Computed values

compound  space group  case  method  result  measured
Ba3TiSe5  I4/mcm  on the lattice of Ba3SiSe5  PBEsol  computed minimum direct band gap 0.931 eV  -
MgB2GeN4  I-42m  -  GW (G0W0 from HSE06)  computed minimum direct band gap 4.901 eV  -
α-CO  P213  at 1.5 GPa  LDA  computed minimum direct band gap 4.857 eV  -
SnPb4Se2Te3  R3m  -  HSE06  computed minimum direct band gap 0.620 eV  -
ScCa2BiO6  R3  shear strain of +3.38% between the [0001] and [11-20] directions  M06-SX  computed minimum direct band gap 4.554 eV  -
MgCd3Te4  Amm2  -  DD-RSH-CAM  computed minimum direct band gap 2.162 eV  -
Zn2HgSeTe2  Cm  -  HSE12s  computed minimum direct band gap 1.202 eV; direction-averaged hole mass mh (harmonic mean) 0.221 m_e  -
chalcopyrite AgAlTe2  -  -  GLLB-SC  computed minimum direct band gap 2.269 eV  band gap 2.27 eV (chalcopyrite, direct)
ordered In0.75Al0.25As0.5Sb0.5  Cmm2  uniaxial strain ε = -1% along [010]  mBJ  computed minimum direct band gap 0.617 eV  -
K2NaYI6  R3  -  MVS  computed minimum direct band gap 4.202 eV  -
CdSnO3  P21/m  -  HSE06  computed minimum direct band gap 2.440 eV  CdSnO3 (Pnma): band gap 3.0 eV (powder)
Ag3TiF7  Cm  -  PBEsol  computed minimum direct band gap 1.640 eV  -